Calculated properties

HSEsol gives a sheet of SnPtSe4 a CBM depth below vacuum of 4.54 eV. MACE-MPA-0 (machine-learned potential) predicts that HfSi2N4 [I-42d] has a cell volume per atom of 10.5 Å^3/atom. rev-vdW-DF2 predicts that a Ca dopant on a Rb site (Ca(Rb)) in rubidium cesium platinum iodide RbCsPtI6 [F-43m] (1 in 4) (remark: doubtful) has a substitution energy E_sub of -0.51 eV. SCAN gives the scandium gallium indium oxide ScGaIn2O6 [R3] an average electron effective mass of 0.30 m₀. DFT (PBEsol) gives Ge substituting for Al in α-CaAlF5 [C2/c] (1 in 4) (remark: doubtful: it includes the strain energy of another functional's geometry) a substitution energy E_sub of 6.42 eV. r2SCAN meta-GGA predicts that the cesium lead tin iodide Cs2PbSnI6 [P4/mmm] (remark: doubtful: it includes the strain energy of another functional's geometry) has an E_form of -1.26 eV per atom. r2SCAN meta-GGA predicts that the mercury zinc telluride HgZn5Te6 [Cm] has an E_form of -0.50 eV per atom. MACE-MPA-0 (machine-learned potential) gives L10 FeNi a cell volume per atom of 11.4 Å^3/atom. Experimentally, it has a volume of 11.49 Å³/atom (diffraction). RPBE gives the (110) surface of B20 NiSi [P213] (9.5 Å film) a N(E) within ~0.2 eV of E_F of 0.408 states/eV per atom. DFT-LDA predicts that a Zn dopant on a Pt site (Zn(Pt)) (10-fold site) in GeIrPtSi [Pm] (under -1.5% of biaxial strain in the (001) plane (on the ordered crystal's own axes), 25% Zn) has a N(E) within ~0.4 eV of E_F of 0.286 states/eV per atom. PET-MAD-S 1.6+D3(BJ) (machine-learned potential) gives a neutral Zr-on-Hf antisite (site 1 of 2) in Hf2ZrS3Se3 [P3m1] (36-atom cell, from the pure elements) a formation energy of -0.05 eV. DFT (PBE) gives the (010) surface of orthorhombic ZnSb [Pbca] (3.9 Å film) a ⟨d_NN⟩ of 2.586 Å, a separation of the film's two opposite outermost atomic planes of 2.131 Å and a minimum atomic pair distance r_min of 2.541 Å. PET-OMat-S (machine-learned potential) predicts that Ta4N4Se3S [I4mm] has a compression modulus of 176 GPa. DFT (PBEsol) predicts that the tin platinum sulfide Sn3PtS8 [R-3m] has a unit-cell edge length a of 7.307 Å, a c-axis length of 17.54 Å, a ρ of 4.961 g/cc, a ⟨d_NN⟩ of 2.462 Å and a mean nearest-neighbour (NN) distance of sulfur for a coordination number of 3 of 2.523 Å. DFT-LDA predicts that TaWN2 [P3m1] has a N(E) within ~0.2 eV of E_F of 0.759 states/eV per atom and a ⟨v_F⟩ of 2.722 10⁵ m/s. PET-OMAD-S (machine-learned potential) gives AsCa2P5 [Cm] an aggregate shear-wave velocity V_S of 2.626 km/s and a Debye temperature Θ_D from the average sound velocity of 323.4 K. r²SCAN+SOC predicts that a (10-10) slab of zirconium sulfide ZrS [P6_3/mmc] (8.7 Å film) has a N(E) within ~0.2 eV of E_F of 0.765 states/eV per atom. PET-OMat-S (machine-learned potential) gives a (11-20) slab of sodium potassium chloride NaKCl2 [R-3m] (6.4 Å film) a surface energy per unit area of 0.25 J m-2. DFT (PBEsol) gives c-BP (remark: doubtful) an ε_∞ (isotropic average) of 9.310 and a n_∞ (orientational average) of 3.051. In the lab, it shows an electronic permittivity of 8.2 (zinc-blende) and a refractive index of 3.25 (at 589 nm). DFT (PBE) predicts that the (111) surface of fcc Ir [Fm-3m] (6.7 Å film) has a ⟨d_NN⟩ of 2.688 Å, a separation of the film's two opposite outermost atomic planes of 4.347 Å and a minimum atomic pair distance r_min of 2.688 Å. DFT (PBE) gives a neutral Ge monovacancy (V(Ge)) (site 1 of 2) in GeN4Si2 [Pm] (28-atom cell, from the pure elements) a formation energy of 8.45 eV. vdW-DF2 gives a neutral N interstitial in Hf3Zr3C2N2 [P1] (30-atom cell) a N(E) within ~0.4 eV of E_F of 0.388 states/eV per atom. PBE+D3(BJ) gives ZrSn3Se8 [P-3m1] a unit-cell edge length a of 7.637 Å and a c-axis length of 5.997 Å. PBE0@PBE gives a (100) slab of As2Ga3P [Imm2] (6.0 Å film) a calculated VBM–CBM gap of 1.72 eV. DFT (PBEsol) predicts that a (001) slab of orthorhombic CW2 (5.2 Å film) has a WF of 4.14 eV. When CW2 (phase not stated) is measured, the work function is 4.58 eV (thermionic emission). DFT (PBEsol) predicts that the lead cadmium telluride PbCdTe2 [R-3m] has a compression modulus of 49 GPa. DFT (PBEsol) predicts that neutral interstitial O (O(i)) in sodium chromium oxide NaCrO2 [C2/m] (32-atom cell) has a maximum host-atom displacement of 0.558 Å. r²SCAN+rVV10 predicts that a Cs dopant on a Ba site (Cs(Ba)) in barium zirconium ruthenium oxide Ba2ZrRuO6 [P4/mmm] (1 in 8) (remark: doubtful) has a cell spin magnetic moment of 10.04 μ_B. MACE-MPA-0 (machine-learned potential) gives BrCl2Na3 [P-6m2] a cell volume per atom of 25.1 Å^3/atom. PBE+D3(BJ) gives NbS2Se2W [Cm] a ρ of 7.163 g/cc, a ⟨d_NN⟩ of 2.459 Å, a unit-cell edge length a of 25.23 Å, a unit-cell parameter b of 3.295 Å, a c-axis length of 5.705 Å and an interaxial angle β in the conventional cell of 102.9 °. HSE06@PBE predicts that a neutral Cl monovacancy (V(Cl)) in potassium palladium chloride K2PdCl4 [P4/mmm] (28-atom cell) has a calculated E_LUMO − E_HOMO of 1.845 eV, a cell spin magnetic moment of 1 μ_B and a maximum local spin moment of 0.589 μ_B. DFT (PBEsol) gives a neutral B-on-C antisite (B(C)) in B4C2La [P4/mmm] (28-atom cell) a N(E) within ~0.4 eV of E_F of 0.254 states/eV per atom.